BeSiS3 (Cmc2_1, orthorhombic) by HSE06+D3 -> computed direct band gap 2.57 eV
LiBeSb (R3m) by HSE -> computed direct band gap 1.97 eV, computed band gap with SOC 1.24 eV
manganous oxide (MnO) (I-4m2, tetragonal) by r2SCAN+U -> computed direct band gap 1.07 eV
Ca2MgAs2 (Cmc21) by HSE -> computed direct band gap 2.21 eV, crystallographic density D_x 3.32 g cm⁻³, energy above the lowest-energy combination of other phases -12 meV/atom
SrAl2GeO6 (P312) by r²SCAN -> computed direct band gap 5.24 eV
MgGa2N2 (R-3m, rhombohedral) by HSE -> computed direct band gap 2.76 eV
Ti3GeO8 (P2, monoclinic) by HSE -> computed direct band gap 4.09 eV, computed band gap with SOC 3.77 eV, crystallographic density D_x 4.84 g cm⁻³, energy above the lowest-energy combination of other phases 43 meV/atom
(O2)NbF6 (Immm, orthorhombic) by HSE -> computed direct band gap 2.15 eV
TiRuBeSn (F-43m) by HSE -> computed direct band gap 0.83 eV
BiCuSn2Se4 (R3m, rhombohedral) by HSE -> computed direct band gap 0.23 eV
LiAl2Ti2NbO10 (Amm2, orthorhombic) by HSE -> computed direct band gap 4.62 eV, computed band gap with SOC 4.45 eV
Ca2Bi2O7 (Imma) by HSE -> computed direct band gap 1.90 eV
CsZnSb (I4/mmm, tetragonal) by HSE -> computed direct band gap 1.49 eV, computed band gap with SOC 1.13 eV
Mg2Mo3O8 (R3m) by HSE -> computed direct band gap 2.53 eV, computed band gap with SOC 2.53 eV
CsNiO2 (I-42d, tetragonal) by r2SCAN+U -> computed direct band gap 1.80 eV, computed band gap with SOC 1.71 eV
Sn5SeS4 (Ama2, orthorhombic) by HSE -> computed direct band gap 1.28 eV [measured: SnS0.8Se0.2 (alloy, orthorhombic, Pnma): smallest direct gap = 1.2 eV (film, UV-Vis transmission)]